DFT results

[hybrid DFT (HSE06)] Zn3Mg3S2Se4 (Cm, monoclinic), same cell size and shape as Cd3Zn3S2Se4: theoretical smallest direct gap = 2.816 eV
[CAM-B3LYP] Mg7Se2Te5 (R3m, rhombohedral), [11-20]–[0001] shear strain: +3.6% (remark: doubtful: the k-mesh, or the interpolation on it, may be too coarse): theoretical smallest direct gap = 7.708 eV
[DFT-LDA] B2AsBi (P-4m2): theoretical smallest direct gap = 0.777 eV
[hybrid DFT (HSE06)] HfZnMgO4 (Imma, orthorhombic): theoretical smallest direct gap = 5.068 eV
[hybrid DFT (HSE06)] Y2CdSiO6 (R-3, rhombohedral), same cell size and shape as CdLa2SiO6: theoretical smallest direct gap = 5.168 eV
[DFT (PBEsol)] zircon-type VLuO4 (I41/amd, tetragonal), +2% axial strain along [110] at fixed cross-section: theoretical smallest direct gap = 2.912 eV [experiment: unstrained VLuO4 (I41/amd): band gap = 3.87 eV (luminescence excitation spectra)]
[SCAN0] Ga2Te5 (I4/m, tetragonal): theoretical smallest direct gap = 2.459 eV [experiment: Ga2Te5 (I4/m): smallest direct gap = 1.36 eV (film, optical absorption corrected for scattering)]
[DFT (PBEsol)] ordered Cd0.25Hg0.25Zn0.5S (Cm, monoclinic): theoretical smallest direct gap = 0.913 eV